rutile HfO2 (No. 136), +2% (001) biaxial strain / r2SCAN meta-GGA (remark: without LO-TO splitting) / highest Γ-point phonon frequency: 776 cm⁻¹ [measured: unstrained HfO2 (P21/c): highest zone-centre phonon 773 cm⁻¹ (Raman scattering)]
TiB3N4 (No. 6) / GFN1-xTB (tight binding) (remark: without LO-TO splitting) / highest Γ-point phonon frequency: 1114 cm⁻¹
Ti2InC (P63/mmc), -0.75% uniaxial strain along [0001] / PET-OMat-S (machine-learned potential) (remark: without LO-TO splitting) / highest Γ-point phonon frequency: 633 cm⁻¹
Lu2Sn2O7 (No. 12) / HSE06 hybrid DFT (remark: without LO-TO splitting) / highest Γ-point phonon frequency: 911 cm⁻¹
Ag3Cu (No. 221) / EAM (force field) (remark: without LO-TO splitting) / highest Γ-point phonon frequency: 187 cm⁻¹
La6Al2O (No. 225), +1.5% [110] uniaxial strain, lateral dimensions fixed / HSE06 hybrid DFT (remark: without LO-TO splitting) / highest Γ-point phonon frequency: 301 cm⁻¹
Mg2Pb3S3Se2 (No. 166) / MACE-MPA-0 (machine-learned potential) (remark: without LO-TO splitting) / highest Γ-point phonon frequency: 286 cm⁻¹
Na2Ga2OSe3 (No. 5) / HSE06 hybrid DFT (remark: without LO-TO splitting) / highest Γ-point phonon frequency: 630 cm⁻¹
HfTa3Si2 (No. 42) / GGA-PBEsol (remark: without LO-TO splitting) / highest Γ-point phonon frequency: 418 cm⁻¹
Ga4BAs5 (No. 119), +2% strain applied along the [100] axis / GFN1-xTB (tight binding) (remark: without LO-TO splitting) / highest Γ-point phonon frequency: 509 cm⁻¹
InSCl (R3m) / rev-vdW-DF2 (remark: without LO-TO splitting) / highest Γ-point phonon frequency: 340 cm⁻¹
BN (Fmm2), at 1.5 GPa / rev-vdW-DF2 (remark: without LO-TO splitting) / highest Γ-point phonon frequency: 1349 cm⁻¹ [measured: BN (hexagonal, AA' stacking, P63/mmc) at ambient pressure: highest zone-centre phonon 1366 cm⁻¹ (Raman spectroscopy)]
CaSnO3 (No. 74) / GGA-PBEsol (remark: without LO-TO splitting) / highest Γ-point phonon frequency: 719 cm⁻¹
YCo2Ag (No. 123) / MACE-MPA-0 (machine-learned potential) (remark: without LO-TO splitting) / highest Γ-point phonon frequency: 201 cm⁻¹
WPt2 (Immm), +2% biaxial strain in the (001) plane / HSE12 (remark: without LO-TO splitting) / highest Γ-point phonon frequency: 197 cm⁻¹
Li4HCl2Br (No. 10) / PET-OMAD-S+D3(BJ) (machine-learned potential) (remark: without LO-TO splitting) / highest Γ-point phonon frequency: 668 cm⁻¹
Mo2WRu3Ni6 (No. 12), -3.6% (001) biaxial strain / GGA-PBEsol (remark: without LO-TO splitting) / highest Γ-point phonon frequency: 308 cm⁻¹
Ta2O5 (Cmmm), +1.8% shear strain between [100] and [010] / r2SCAN meta-GGA (remark: without LO-TO splitting) / highest Γ-point phonon frequency: 860 cm⁻¹
LaYS3 (No. 63) / GGA-PBEsol (remark: without LO-TO splitting) / highest Γ-point phonon frequency: 342 cm⁻¹
V5Cu (No. 65) / GGA-PBEsol (remark: without LO-TO splitting) / highest Γ-point phonon frequency: 280 cm⁻¹
LaW2Al4 (I4/mmm) / MACE-MPA-0 (machine-learned potential) (remark: without LO-TO splitting) / highest Γ-point phonon frequency: 245 cm⁻¹
RuNiAg2 (No. 225) / PET-OMat-S (machine-learned potential) (remark: without LO-TO splitting) / highest Γ-point phonon frequency: 195 cm⁻¹
VTiB2 (No. 38), P = 10 GPa / HSE06 hybrid DFT (remark: without LO-TO splitting) / highest Γ-point phonon frequency: 837 cm⁻¹
antiperovskite La3AlC / HSE06 hybrid DFT (remark: without LO-TO splitting) / highest Γ-point phonon frequency: 143 cm⁻¹